DFT results

With DFT-HSE06, we obtain for a neutral Ba vacancy (site 2 of 2) in Ba3CaSn2O9 (P-3m1) (30-atom cell) a N(E) within ~0.4 eV of E$_{F}$ of 0.669 states/eV per atom.

With r2SCAN+D3(BJ)-ATM, we obtain for V substituting for Pd in kotulskite (PdTe) (P63/mmc) (1 in 16) a N(E) within ~0.4 eV of E$_{F}$ of 0.537 states/eV per atom, an electron spin polarization in an energy window around E$_{F}$ of 6.70 %, a total magnetization of the cell of 2.876 μB and a max. atomic spin moment m$_{s}$ of 2.418 μB.

With DFT-HSE06, we obtain for the (11$\bar{2}$0) Ga$_{2}$InBAs$_{4}$ surface (R3m) (3.9 Å film) a theoretical bandgap energy of 2.28 eV.

With PET-OMAD-S (machine-learned potential), we obtain for AgLa$_{2}$Si$_{2}$ (C2/m) a G$_{VRH}$ of 41.30 GPa, a Young's modulus E in the Hill approximation of 102.8 GPa, a ν (Hill average) of 0.245, a polycrystalline longitudinal sound velocity of 4.383 km s⁻¹, a transverse wave speed c$_{T}$ in a polycrystalline solid of 2.547 km s⁻¹ and a Debye temperature from elastic constants of 295.6 K.

Calculations on PtSnZr$_{2}$S$_{8}$ (P$\bar{3}$m1) with r2SCAN+rVV10 yield a lattice parameter a of 3.634 Å and a c-axis lattice parameter of 22.83 Å.

With DFT-r2SCAN, we obtain for Zn$_{2}$CuY$_{3}$Mg$_{3}$ (P$\bar{6}$2m) a mean atomic volume of 22.2 Å³/atom.

Calculations on InPd$_{4}$Sr (F$\bar{4}$3m) with TM yield a N(E) within ~0.4 eV of E$_{F}$ of 0.450 states/eV per atom.

Calculations on an In substitutional on Hf ($\mathrm{In_{Hf}}$) in HfSi$_{2}$ (C2/c) (1 in 10) with optB86b-vdW yield a N(E) within ~0.4 eV of E$_{F}$ of 0.288 states/eV per atom.

Calculations on a (101) film of RbIF (about 8 Å thick (on the ordered crystal's own axes), with Cs for the outermost Rb) with DFT-HSE06 yield a theoretical bandgap energy of 2.73 eV.

Calculations on the (100) Au$_{6}$RhZr$_{2}$ surface (C2/m) (12.0 Å film) with DFT (LDA) yield a work function φ of 4.90 eV.

Calculations on a N substitutional on O ($\mathrm{N_{O}}$) (site 3 of 4) in ordered Mg$_{0.75}$Cd$_{0.125}$Zn$_{0.125}$O (C2/m) (12.5% N) with DSH yield a theoretical ε(lowest unoccupied) − ε(highest occupied) of 1.528 eV, a total magnetization of the cell of 1 μB and a max. atomic spin moment m$_{s}$ of 0.824 μB.

Calculations on an As substitutional on Al ($\mathrm{As_{Al}}$) in delafossite AlAgO$_{2}$ (R$\bar{3}$m) (1 in 16) with HISS yield a theoretical largest gap near E$_{F}$ of 2.586 eV and a theoretical ε(lowest unoccupied) − ε(highest occupied) of 2.586 eV. Experiment gives undoped AlAgO2 (R-3m) an optical gap of 3.6 eV (powder, diffuse reflectance).

With vdW-DF, we obtain for the (001) surface of V (Fd-3m) (6.3 Å film) a work function φ of 3.00 eV. Experiment gives V (Im-3m) a work function of 4.12 eV (thermionic).

Calculations on a neutral Rh vacancy in ThRhSb (F-43m) (24-atom cell) with HLE16 yield a theoretical largest gap near E$_{F}$ of 0.538 eV and a theoretical ε(lowest unoccupied) − ε(highest occupied) of 0.000 eV.

Calculations on the (100) Pd$_{6}$MnMg surface (I4mm) (7.8 Å film) with DFT-HSE06 yield a N(E) within ~0.2 eV of E$_{F}$ of 0.392 states/eV per atom, an electron spin polarization in an energy window around E$_{F}$ of -29.34 % and a max. atomic spin moment m$_{s}$ of 4.505 μB.

With mBEEF, we obtain for Sb substituting for As (site 2 of 2) in Y4SiAs2Se (I-4m2) (1 in 8) (remark: doubtful: it includes the strain energy of another functional's geometry) an energy of substitution of 1.22 eV.